First-principles data

PBE+D3 gives marcasite-type RuSb2 (space group Pnnm) an average volume per atom of 21.1 Å³/atom. Experiment gives it a volume of 21.05 Å³/atom (diffraction).

HSEsol gives hexagonal diiron phosphide an average volume per atom of 12.1 Å³/atom. When it is measured, the volume is 11.42 Å³/atom (85 K, diffraction).

revPBE gives antifluorite K2Se (space group Fm-3m) an average volume per atom of 40.9 Å³/atom. As measured, K2Se (Fm-3m) has a volume of 37.69 Å³/atom (diffraction).

AM05 predicts that indium vanadate (space group No. 63) has an average volume per atom of 13.7 Å³/atom. When it is measured, the volume is 13.53 Å³/atom (diffraction).

r2SCAN0 predicts that half-Heusler TiCoSn has an average volume per atom of 18.1 Å³/atom. In the lab, it shows a volume of 17.97 Å³/atom (diffraction).

MS2 gives orthorhombic dicobalt silicide an average volume per atom of 10.4 Å³/atom. Measurements on Co2Si (Pnma) find a volume of 10.89 Å³/atom (diffraction).

HSE gives Ag2GeS3 (space group No. 36) an average volume per atom of 22.7 Å³/atom. In the lab, it shows a volume of 22.06 Å³/atom (diffraction).

MACE-MPA-0 (a learned potential that was trained on PBE), at its own relaxed structure and not DFT's predicts that thallium(I) oxide (space group No. 166) has an average volume per atom of 26.6 Å³/atom. When it is measured, the volume is 22.51 Å³/atom (diffraction).

MS2 predicts that YAP (yttrium orthoaluminate) has an average volume per atom of 10.1 Å³/atom. In the lab, YAlO3 (P63/mmc) shows a volume of 12.34 Å³/atom (diffraction).

PBE+D3 predicts that KSi2P3 (space group No. 15) has an average volume per atom of 22.0 Å³/atom. In experiments on it, the volume is 22.44 Å³/atom (296 K, diffraction).

vdW-DF3-opt2 predicts that EuCdGeS4 (space group Ama2) has an average volume per atom of 23.2 Å³/atom.

r2SCAN0 predicts that magnesium tetraboride (space group No. 62) has an average volume per atom of 8.8 Å³/atom. When MgB4 (Pnma) is measured, the volume is 9.04 Å³/atom (diffraction).

BEEF-vdW gives Li3Al2 (space group No. 166) an average volume per atom of 15.9 Å³/atom.

LDA predicts that Cs2ZnGe3Se8 (space group No. 19) has an average volume per atom of 27.6 Å³/atom. Measurements on Cs2ZnGe3Se8 (P212121) find a volume of 30.14 Å³/atom (293 K, diffraction).

r2SCAN+rVV10 predicts that cesium bismuth telluride (space group No. 12) has an average volume per atom of 37.0 Å³/atom. As measured, CsBi4Te6 (C2/m) has a volume of 36.49 Å³/atom (293 K, diffraction).

HSE06+D3 predicts that Pd2ZrSn (space group Fm-3m) has an average volume per atom of 17.0 Å³/atom.

GGA-PBE gives PtPb (space group P63/mmc) an average volume per atom of 23.1 Å³/atom. Experiment gives it a volume of 21.49 Å³/atom (diffraction).

HSE06+D3 gives BeSO4 (space group I-4) an average volume per atom of 11.3 Å³/atom. As measured, BeSO4 (I-4) has a volume of 11.59 Å³/atom (diffraction).

vdW-DF2 predicts that monoclinic gallium oxide has an average volume per atom of 11.5 Å³/atom. As measured, Ga2O3 (C2/m) has a volume of 10.44 Å³/atom (273 K, diffraction).

r2SCAN-L predicts that CsAg5Te3 (space group No. 136) has an average volume per atom of 28.4 Å³/atom. As measured, it has a volume of 27.51 Å³/atom (diffraction).

r2SCAN, at 300 K with vibrations gives titanium silicon carbide MAX phase an average volume per atom of 12.1 Å³/atom. Experiment gives it a volume of 11.96 Å³/atom (diffraction).

GGA-PBEsol gives MoSi2-type Hf2Cu (space group No. 139) an average volume per atom of 18.1 Å³/atom. Measurements on it find a volume of 18.64 Å³/atom (diffraction).

LDA predicts that chromium(III) fluoride (space group No. 167) has an average volume per atom of 10.9 Å³/atom.

r²SCAN gives reedmergnerite (NaSi3BO8) an average volume per atom of 11.3 Å³/atom. In experiments on it, the volume is 11.33 Å³/atom (diffraction).